DFT results

Compound, Space group, Theory, Volume [A^3/atom], observed
CaSc2O4, Pnma, r2SCAN, 11.7, volume 12.20 Å³/atom (diffraction)
Tm3CS2, No. 71, r2SCAN, 18.6, -